First-principles data

Cu6GaSi in Pmm2; PBEsol; volume: 11.8 Å³/atom
MgO in P63mc; LDA; volume: 11.7 Å³/atom; vs measured: MgO (Fm-3m): volume = 9.34 Å³/atom (300 K, diffraction)
ordered Ta0.25Nb0.75Sb in Fdd2; MACE-MPA-0+D3(BJ) (machine-learned potential); volume: 20.8 Å³/atom
NaCrW2O8 in P2/c; PBE+U; volume: 12.3 Å³/atom
BaAl2SnO6 in R32, at 7.5 GPa; rigid-ion Morse (force field); volume: 10.6 Å³/atom
AlB2-type yttrium diboride; PBE; volume: 12.1 Å³/atom; vs measured: volume = 11.98 Å³/atom (diffraction)
Mo2Co in Fm-3m; PBE (remark: not the ground state); volume: 15.7 Å³/atom
ordered Si0.5Ge0.5 in R-3m; optB88-vdW; volume: 22.1 Å³/atom
Er2Mn11Co6C3 in R-3m; PBE; volume: 11.8 Å³/atom
B2 TiFe; LAK; volume: 13.3 Å³/atom; vs measured: volume = 13.18 Å³/atom (diffraction)
In4Ga2P5As in Pm, +1% biaxial strain in the (100) plane; PET-OMAD-S (machine-learned potential); volume: 24.2 Å³/atom
TiBiFe2O6 in R3; PBEsol; volume: 11.3 Å³/atom
Sn2CSe6 in C222, at 3 GPa; LDA; volume: 29.1 Å³/atom
KYAlTaO6 in P4mm; MACE-MPA-0 (machine-learned potential); volume: 12.1 Å³/atom
Sc4Ga3BN8 in Pm, at 1.5 GPa; PET-OMat-S (machine-learned potential); volume: 12.3 Å³/atom
Hf2NbTiO8 in P-42m; MACE-MPA-0 (machine-learned potential); volume: 10.8 Å³/atom